r2SCAN meta-GGA gives the thallium copper sulfide TlCu3S2 (No. 164) (temperature: 900, carriers: holes, doping: 19) a hole drift mobility along the second-best axis at T = 900 K from AMSET of 3 cm²/Vs, a fraction of hole scattering due to polar phonons in the pure crystal at 900 K of 98 %, an inverse hole lifetime due to polar phonons in the impurity-free crystal at 900 K of 635.6 per ps, a μh (p = 10¹⁹ cm⁻³, 900 K, AMSET) of 2 cm²/Vs, an AMSET electrical conductivity at 900 K for a hole concentration of 10¹⁹ cm⁻³ of 4 S/cm and a peak thermoelectric power factor (PF) for holes along the most favorable axis calculated with AMSET at 900 K of 13.6 μW/(cm K²). r2SCAN meta-GGA gives ZnSiO3 (R3c) a formation energy of -2.3 eV/atom. In experiments on ZnSiO3 (phase not stated), the formation enthalpy is -294.6 kcal/mol (298 K). HSE06+D3 predicts that AlO5SbSi (No. 15) has a formation energy of -2.4 eV/atom. r2SCAN+rVV10 predicts that Ge3LaO9Sr2 (No. 164) has a lowest plasma energy ħω_p over all polarisations of 3.61 eV, a ratio of the two largest principal plasma energies (smaller/larger) of 1, a total solar absorptance of a smooth, flat surface of 54 %, a daylight transmittance at a film thickness of 10 nm of 98 %, a LSPR quality factor −ε′/ε″ (λ = 633 nm) of 0.00 and a reflectance (633 nm) of 4 %. HSE06 hybrid DFT gives the lanthanum indium aluminum nitride La4InAl3N8 (No. 152) a net spin moment of 0.0 μ_B/atom. r2SCAN meta-GGA predicts that the (10-14) face of rhombohedral AlLaO3 has a surface energy σ of 1.5 J/m². Ziman's formula (on r2SCAN's electron-phonon coupling, with PBEsol's spin-orbit correction) predicts that the platinum selenide Pt2Se3 (No. 166) has a temperature coefficient of the phonon-limited resistivity at room temperature (r2SCAN, with any spin-orbit correction) of 0.354 % per K. HSE06 hybrid DFT gives Bi3Al5O12 (Ia-3d) a calculated energy band gap of 4.4 eV. r2SCAN meta-GGA gives the Dy-Cu-Al compound DyCuAl3 (No. 107) (remark: 4f levels left out) a calculated energy band gap of 0.0 eV. r2SCAN+rVV10 predicts that TmCuZnS3 (R3m) has a bulk elastic modulus of 84 GPa. r2SCANh gives O5Sb2Si (No. 36) a formation energy of -2.0 eV/atom. r2SCAN, with independent particles gives Co4GeMn4Si3 (No. 6) an extinction coefficient κ of the film at a wavelength of 365 nm of 2.39 and a 365 nm refractive index (RI) of the film of 2.34. r2SCAN meta-GGA predicts that Tl2AgBrCl2 (Cmmm) has a calculated smallest direct band-gap energy Eg,dir of 2.50 eV. MS2 gives ilmenite O3SnTi a density of 4.43 g/cm3. isotropic Eliashberg theory in r2SCAN gives the palladium beryllium silicide Pd4Be7Si (No. 164) (spin-orbit: if heavy) a superconducting transition temperature from isotropic Eliashberg theory of 1.1 K. r2SCAN meta-GGA gives BeLi2O4Si (No. 82) a mean atomic volume of 9 A^3/atom. When BeLi2O4Si (Pc) is measured, the volume is 8.88 Å³/atom (diffraction).